Calculated properties

CN$_2$O$_2$Y$_2$ (space group P$\bar{3}$m1, no. 164) was studied in HSE, where its calculated band gap equals 5.22 eV.

O$_{40}$SSi$_9$Zn$_{19}$ (space group P1, no. 1) was studied in r²SCAN, where its net magnetic moment equals 0.00 μB per atom.

MgCuSn (space group F-43m) (compare: mixture) was studied in GGA-PBEsol, where its volume in PBEsol equals 19.42 Å³ per atom and its formation energy in PBEsol equals -0.191 eV per atom. In the lab, it shows a volume of 20.09 Å³/atom (diffraction).

Within r2SCAN+rVV10, Li2BaSnS4 (space group I-42m) is found to have a calculated least direct gap of 2.89 eV. In experiments on it, the band gap is 3.07 eV (tetragonal).